Crystal, Space group, Case, Theory, Remark, Result, observed
α-beryllia, -, -, PET-MAD-S 1.6 (machine-learned potential), -, volume 6.8 Å³/atom, volume 6.90 Å³/atom (diffraction)
Pt5Ni, P4/mmm, -, r2SCAN, -, density of states within about 0.2 eV of the Fermi level 1.041 states/eV per atom; spin polarisation near the Fermi level -29.91 %; largest spin moment on one atom 1.074 μB, -
Y2ZrAs3, I4/mmm, -, HSE06, without LO-TO splitting, highest zone-center phonon frequency 229 cm-1, -
Al4Ga3InLa2Ba2, I4mm, at the lattice parameters of Ba2Sr2InGa3Al4, r2SCAN, -, lowest optical phonon at the zone centre (negative if imaginary) 64.39 cm⁻¹, -
L12 PdNi3, -, -, PBEsol+DMFT, -, largest lasting moment of a d shell in the paramagnet 0.454 μB; largest instantaneous moment of a d shell 1.046 μB; mass enhancement of the quasiparticles 2.731, -
RbKInF5, Pmmm, -, PBEsol, -, calculated smallest direct gap 4.809 eV, -
ZnTi4SiC2, P-6m2, -, PBEsol, -, elastic constant C33 276.2 GPa; elastic constant C44 85.56 GPa; Poisson's ratio (Hill average) 0.233; longitudinal speed of sound in a polycrystal 7.576 km/s; transverse speed of sound in a polycrystal 4.471 km/s; elastic Debye temperature 627.4 K, -
Nb2Ta3VC3, P3m1, -, HSE06, -, calculated band gap 0.00 eV, -
TaW3, P4/mmm, -, OFR2, -, density of states within about 0.2 eV of the Fermi level 0.359 states/eV per atom; mean Fermi velocity 7.754 10⁵ m/s, -
Zn3Cu2, R-3m, -, r2SCAN+SOC, -, density of states within about 0.2 eV of the Fermi level 0.200 states/eV per atom, -
TiCdLiNaO4, I-4, (001) in-plane biaxial strain of +3%, r2SCAN, -, lattice constant a 5.159 Å; lattice constant c 7.985 Å; density 3.973 g/cm³; mean distance to the nearest neighbour 1.960 Å; shortest distance from Li to its first shell of neighbours 2.008 Å; longest distance from Li to its first shell of neighbours 2.008 Å, -
Zn3Pt3Zr2Hf, Amm2, -, PET-OMAD-S (machine-learned potential), -, formation energy -0.83 eV/atom, -
Al2Ga2As3Sb, C2, -, PBEsol, -, volume 24.2 Å³/atom, -
HgBe3S3Se, P3m1, -, SevenNet-0+D3(BJ) (machine-learned potential), -, elastic constant C44 22.44 GPa; Poisson's ratio (Hill average) 0.310; longitudinal speed of sound in a polycrystal 4.674 km/s; transverse speed of sound in a polycrystal 2.451 km/s; elastic Debye temperature 316.5 K, -
AuK4Br2Cl, P2/m, -, r2SCAN, -, lowest optical phonon at the zone centre (negative if imaginary) 36.01 cm⁻¹; mean electronic relative permittivity 2.711; long-wavelength refractive index (mean over directions) 1.646, -
CdBeSeTe, Pmm2, -, PBEsol on HSE06 bands + SOC, -, "electron mobility at 300 K (mean over directions) 467.5 cm²/(V s); electron mobility at 300 K (along the stress) 468.8 cm²/(V s); electron mobility at 300 K (across the stress, on average) 466.9 cm²/(V s); hole mobility at 300 K (mean over directions) 129.6 cm²/(V s); hole mobility at 300 K (along the stress) 89.78 cm²/(V s); hole mobility at 300 K (across the stress, on average) 149.5 cm²/(V s)", -
MgCaS2, R-3m, -, HSE06, doubtful: it includes the strain energy of another functional's geometry, formation energy -1.90 eV/atom, -
In3AlN3Sb, Pmm2, -, HSE06, without LO-TO splitting, highest zone-center phonon frequency 564 cm-1, -
ZrMnCu2Se4, Fmm2, -, PBEsol, -, highest zone-centre vibration of the computed cell 266.5 cm⁻¹; largest spin moment on one atom 4.060 μB, -
TiO2, I4/mmm, -, HSE06, -, formation energy -3.16 eV/atom, "TiO2 (rutile, P42/mnm): formation enthalpy -945 kJ/mol (298.15 K)"
SrAg, Pm-3m, -, r2SCAN, -, "density of states within about 0.2 eV of the Fermi level 0.776 states/eV per atom; mean Fermi velocity 6.336 10⁵ m/s; Drude plasma energy (mean over directions) 5.814 eV; resistivity times mean free path, ρλ (mean over directions) 10.91 10⁻¹⁶ Ω m²", -
CrHfAs2, P-3m1, -, N12, -, net magnetic moment 0.00 μB/atom, -
ordered Cd0.5Zn0.5Se, R3m, (0001) in-plane biaxial strain of +2%, r2SCAN, -, strain normal to the (0001) plane -1.491 %, -
ScCsO2, P63/mmc, -, PBEsol, -, mean electron effective mass 0.44 m_e, -